Computed values

When monoclinic Zn8Sn3GeO16 (space group Cm, No. 8) is calculated with r²SCAN+D3(BJ), the volume is 11.3 Å³/atom.

When tetragonal barium lead tungsten oxide (BaPbW2O8) (space group I-4m2, No. 119) is calculated with PBEsol, the electron effective mass is 1.19 m_e.

When cubic Ra2LaPO6 (space group Fm-3m, No. 225) is calculated with PET-MAD-S 1.6 (machine-learned potential), the volume is 14.4 Å³/atom.

When trigonal Si7Ge9 (space group P3m1, No. 156) is calculated with PBEsol, the volume is 21.4 Å³/atom.

When rhombohedral lanthanum ferrite (-3% uniaxial strain along [0001], other dimensions held) is calculated with optB86b-vdW, the density of states within about 0.2 eV of the Fermi level is 0.635 states/eV per atom, the spin polarisation near the Fermi level is -62.29 % and the largest spin moment on one atom is 2.805 μB. In the lab, unstrained LaFeO3 (orthorhombic perovskite, Pnma) shows an ordered moment of 3.9 μB (for Fe).

We ran SevenNet-l3i5 (machine-learned potential) on tetragonal barium chromium nickel arsenide (BaCrNiAs2) (space group I-4m2, No. 119) (at 16 GPa) (remark: doubtful: it relaxed to a cell whose proportions differ from the given one's by over 8%) and found that its volume is 17.2 Å³/atom.

We ran PBEsol on orthorhombic Cu2SiS3 (space group Cmc2_1, No. 36) and found that its lowest optical phonon at the zone centre (negative if imaginary) is 67.48 cm⁻¹, its mean lattice thermal conductivity at 300 K is 7.086 W/(m K) and its mean lattice thermal conductivity at 300 K with a single isotope of each element is 7.135 W/(m K). In experiments on it, the thermal conductivity is 2.3 W/(m K) (high-temperature form, 300 K).

We ran v2-sregTM on hexagonal MgGa intermetallic (space group P-6m2, No. 187) and found that its density of states within about 0.2 eV of the Fermi level is 0.371 states/eV per atom and its mean Fermi velocity is 12.07 10⁵ m/s.